Q: What does r2SCAN give for trigonal Cd5MgS4Te2 in P3m1, No. 156?
A: The electron effective mass is 0.15 m_e.

Task: estimate the r2SCAN result for Y2Ge in R-3m (remark: without LO-TO splitting).
Answer: highest zone-center phonon 180 cm-1

Task: estimate the SCAN0 result for GaAlAs2 in Pmc21.
Answer: theoretical smallest direct gap 2.688 eV

Q: What does r2SCAN give for triclinic Na3LiZn2Ge2Se8 in P1, No. 1?
A: The electron effective mass is 0.34 m_e.

Task: estimate the rVV10 result for triclinic Al4Te3SeAt4 in P1, No. 1.
Answer: volume 36.7 Å³/atom

Task: estimate the LDA result for trigonal Zr2Se in P-3m1, No. 164 (on the lattice of Zr2S) (remark: without LO-TO splitting).
Answer: highest zone-center phonon 291 cm-1

Q: What does HSE06 give for PdAg3 in I4/mmm (remark: doubtful: it includes the strain energy of another functional's geometry)?
A: The formation energy is -0.10 eV/atom.

Task: estimate the r2SCAN result for orthorhombic La2Pt4ZnAg3 in C222, No. 21 (+1% biaxial strain in the (100) plane).
Answer: density of states within about 0.2 eV of the Fermi level 0.328 states/eV per atom, energy relative to the unstrained cell 2.172 meV/atom and mean in-plane stress, positive in tension 1.667 GPa

Q: What does PBEsol give for tetragonal MgNb2Ni3 in P4/mmm, No. 123 (+1.6% biaxial strain in the (001) plane, other dimensions held) (remark: without LO-TO splitting)?
A: The highest zone-center phonon is 268 cm-1.

Q: What does r2SCAN give for trigonal SrBeAsH in P3m1, No. 156?
A: The volume is 16.4 Å³/atom.

Measurements on unstrained SiC (3C, F-43m) find a smallest direct gap of 6.0 eV (298 K).
Q: What does evGW0@PBEsol give for 6H-carborundum (+0.8% biaxial strain in the (0001) plane)?
A: The theoretical smallest direct gap is 4.150 eV.

Q: What does SevenNet-l3i5 (machine-learned potential) give for CoSb2-type iridium dinitride?
A: The volume is 9.4 Å³/atom.

Q: What does r2SCAN+SOC give for rhombohedral CoPtSi4 in R-3m, No. 166?
A: The theoretical band gap is 0.00 eV.

Task: estimate the HSE06 result for orthorhombic BaCaIrAgN in Imma, No. 74 (-1% biaxial strain in the (001) plane).
Answer: lowest optical phonon at the zone centre (negative if imaginary) 14.25 cm⁻¹

Q: What does PET-OMat-S+D3(BJ) (machine-learned potential) give for rhombohedral BaMg2P2O8 in R-3, No. 148?
A: The lowest optical phonon at the zone centre (negative if imaginary) is 87.30 cm⁻¹, the mean lattice thermal conductivity at 300 K is 3.808 W/(m K), the lattice thermal conductivity across the c axis at 300 K is 4.672 W/(m K), the lattice thermal conductivity along the c axis at 300 K is 2.081 W/(m K) and the mean lattice thermal conductivity at 300 K with a single isotope of each element is 3.849 W/(m K).

Task: estimate the PBEsol result for rhombohedral Pt2Co3 in R-3m, No. 166 (on the lattice of Pt2Cu3).
Answer: mean distance to the nearest neighbour 2.553 Å and mean distance from the Co site to its 12 nearest neighbours 2.629 Å

Q: What does SOGGA give for tetragonal RuNi2Ge3 in P4/mmm, No. 123?
A: The volume is 12.7 Å³/atom.

Q: What does PBEsol give for orthorhombic HfSi2C3 in Pmm2, No. 25 (remark: without LO-TO splitting)?
A: The highest zone-center phonon is 812 cm-1.

Task: estimate the r2SCAN result for monoclinic Pb2MgSnSe4 in P2/m, No. 10 (+0.75% uniaxial strain along [010]).
Answer: lattice constant a 7.295 Å, lattice constant b 4.248 Å, lattice constant c 7.344 Å, density 6.754 g/cm³, mean distance to the nearest neighbour 2.919 Å and shortest distance from Se to its first shell of neighbours 2.832 Å

Q: What does r2SCAN+D4 give for trigonal Ga8P7As in P3m1, No. 156?
A: The formation energy is -0.50 eV/atom.

As measured, unstrained EuC2 (C2/c) has a highest zone-centre phonon of 1837 cm⁻¹ (powder, Raman).
Task: estimate the r2SCAN result for tetragonal europium dicarbide (EuC2) in I4/mmm, No. 139 (+3% biaxial strain in the (001) plane) (remark: without LO-TO splitting).
Answer: highest zone-center phonon 1816 cm-1

Q: What does HSE06 give for cubic Mg3Te2Cl2 in I2_13, No. 199?
A: The theoretical band gap is 3.38 eV.

Task: estimate the HSE06 result for rhombohedral BaPdCdGa in R3m, No. 160 (on the lattice of BaPdInGa) (remark: without LO-TO splitting).
Answer: highest zone-center phonon 169 cm-1

Task: estimate the HSE06 result for tetragonal Cs3AuBr2 in I4/mmm, No. 139 (remark: without LO-TO splitting).
Answer: highest zone-center phonon 71 cm-1